DFT results

Task: estimate the r2SCAN result for hexagonal YGd₃BaSi₃O₁₃ (P6₃, No. 173).
Answer: calculated Eg 4.73 eV

Task: estimate the HSE06 result for triclinic Nb₅HfSc₆O₂₄ (P1̄, No. 2).
Answer: calculated Eg 1.63 eV

Q: What does PBE0 give for triclinic BiPb₂TlCs₄F₁₂ (P1̄, No. 2)?
A: The calculated Eg is 4.64 eV.

Task: estimate the r²SCAN+rVV10 result for monoclinic ordered Sb₂Te₀.₅Se₂.₅ (Cm, No. 8).
Answer: calculated Eg 0.54 eV

Q: What does HSE06 give for orthorhombic Sc₂S₃ (Fddd, No. 70)?
A: The calculated Eg is 1.99 eV.
In the lab, it shows a band gap of 2.78 eV.

Q: What does DD-RSH-CAM give for monoclinic TiS₃ (P2₁/m, No. 11)?
A: The calculated Eg is 1.18 eV.
In the lab, TiS3 (P21/m) shows an optical gap of 1.07 eV (at an unstated temperature, from the photocurrent's spectrum, on interconnected ribbons).

Task: estimate the G0W0 with spin-orbit coupling result for Li2TlMgSbSe4 (P63mc).
Answer: calculated Eg 1.16 eV

Task: estimate the HSE06 result for trigonal BSF (P3̄m1, No. 164).
Answer: calculated Eg 4.72 eV

Q: What does DD-r²SCANH give for gamma-Si3N4 (Fd-3m)?
A: The calculated Eg is 5.56 eV.
As measured, Si3N4 (Fd-3m) has a band gap of 4.85 eV (powder, soft X-ray emission and absorption).

Q: What does HSE06 give for KO2 (Immm)?
A: The calculated Eg is 1.85 eV.

Q: What does r²SCAN+U give for triclinic V₉Ni₄O₂₇ (P1̄, No. 2)?
A: The calculated Eg is 0.21 eV.

Task: estimate the HSE06 result for CsTlMgSnO4 (R3).
Answer: calculated Eg 4.14 eV